Computed values

crystal  space group  system  method  remark  result  expt.
alpha-WP2  -  -  PW91  -  computed energy gap 0.00 eV  WP2 (Cmc21): band gap 0 eV (a metal, no gap)
ZnSiO3 ilmenite  -  -  PET-MAD-S 1.6 (machine-learned potential)  -  volume 8.9 Å3/atom  ZnSiO3 (C2/c): volume 11.05 Å³/atom (diffraction)
θ-Al2O3  C2/m  -  MACE-MPA-0 (machine-learned potential)  -  highest Γ-point phonon frequency of the simulation cell 795.6 cm-1  -
AlPN2  -  sheet  PBE  doubtful  hole effective mass m_h* harmonically averaged over directions 2.154 mₑ  -
BSbO4  P3121  -  SevenNet-0 (machine-learned potential)  -  compression modulus 41 GPa  -
TiTe2  -  sheet  PBEsol  -  formation energy per atom -0.65 eV per atom  -
FeMnAs  P4/nmm  (001)-plane biaxial strain: +1.5%  PBEsol  -  net magnetic moment μ 0.00 μ_B/atom  -
Al8C4S3O  R3m  (0001)-plane biaxial strain: +1%  PBEsol  doubtful  hole effective mass m_h* harmonically averaged over directions 0.460 mₑ  -